Th2KN3 (P-3m1) by r2SCAN+rVV10 → V/N 18.9 Å3/atom
LuCCl (C2/m), compare: mixture by PBEsol → V_PBEsol 19.11 Å3/atom, PBEsol formation enthalpy ΔH_f at 0 K -1.248 eV/atom
CsCl-type AgSc by PBE → magnetic moment 0.00 μB/atom
RuRhAs2 (Pmn21) by r2SCAN → magnetic moment 0.00 μB/atom
LaIr2B2 (Fddd) by r2SCAN → V/N 15.3 Å3/atom
Al2RaGe2 (I4/mmm), (103) face by r2SCAN → work function Φ 3.48 eV
SnSrN2 (I-42d) by r2SCAN → V/N 17.0 Å3/atom
PON (I212121) by PBEsol → magnetic moment 0.00 μB/atom
1.1 µm of GaAs, doped to 1e15 cm⁻³ by PBEsol → formation energy relative to the binaries 0.0 meV atom⁻¹
Al3ScC3 (P6_3/mmc), start: r²SCAN by G0W0@r2SCAN → minimum direct G0W0 band gap (r2SCAN starting point) 2.46 eV, minimum direct gap minus fundamental gap from G0W0 on top of r2SCAN 1.48 eV
chalcopyrite copper iron sulfide by r2SCAN+rVV10 → V/N 17.8 Å3/atom; vs lab value: volume = 18.22 Å³/atom (diffraction)
Ni31Ge6Si6 (P321) by r2SCAN → V/N 11.0 Å3/atom